Calculated properties

Crystal; Space group; Case; Functional; Volume [Å³/atom]; experiment
trigonal ordered Sn₀.₃₇₅Ge₀.₂₅Si₀.₃₇₅; P3m1; external pressure of 2 GPa; r2SCAN meta-GGA; 25.2; -
orthorhombic BeSiN₂; Pna2₁; external pressure of 10 GPa; DFT (PBEsol); 8.0; BeSiN2 (Pna21) at ambient pressure: volume 8.36 Å³/atom (diffraction)
trigonal SnAlO₃; P3̄1m; -; PET-MAD-S 1.6 (machine-learned potential); 13.9; -
IrNiPb4; P4/mmm; -; OFR2; 23.3; -
monoclinic Sn₄PbMgSe₆; P2/m; -; r2SCAN meta-GGA; 26.7; -
tetragonal SnCdAu₂S₄; I4̄2m; -; r2SCAN meta-GGA; 24.2; -
tetragonal Cu₄P; I4/m; -; DFT (PBEsol); 11.5; -
hexagonal CuAgRb₂Te₂; P6̄m2; -; PBEsol+D3(BJ); 29.3; -